Simulation summary

compound; space group; experiment; functional; remark; V/N [Å^3/atom]
trigonal Ga3P2As; No. 156; -; PET-OMat-S (machine-learned potential); -; 21.8
orthorhombic BaFe2Se3; No. 62; volume 25.21 Å³/atom (300 K, diffraction); PBEsol; not the ground state; 22.7
Ir; -; volume 14.15 Å³/atom (diffraction); PBE; -; 14.5
monoclinic GaAl2N3; No. 6; -; PBE; -; 11.0
SiGe; C2/c; -; MACE-MPA-0 (machine-learned potential); -; 21.7
AlGaAs2; P4/mmm; -; GFN1-xTB (tight binding); -; 17.9
orthorhombic Sn9Pb3O16; No. 21; -; MACE-MPA-0 (machine-learned potential); -; 18.4
ReO3-type AlF3; -; AlF3 (R-3c): volume 10.92 Å³/atom (diffraction); PBEsol; -; 11.7
tetragonal HfZrO4; No. 88; -; MACE-MPA-0 (machine-learned potential); -; 11.5
InGa2Al3P6; Cm; -; PET-OMat-S (machine-learned potential); -; 21.7
hcp Al; -; Al (Fm-3m): volume 16.60 Å³/atom (diffraction); PET-OMat-S (machine-learned potential); -; 16.5
orthorhombic BaZrTe6; No. 38; -; PBE+D3(BJ); -; 30.3
orthorhombic ScInO3; No. 33; -; PBE; -; 12.2
monoclinic Sc2TiSiO7; No. 8; -; rigid-ion Morse (force field); -; 12.5
GeSb2Se4; R-3m; -; PET-OMAD-S (machine-learned potential); doubtful: it relaxed to a cell whose proportions differ from the given one's by over 8%; 23.6
monoclinic CoPtNi; No. 10; -; EAM (force field); -; 12.0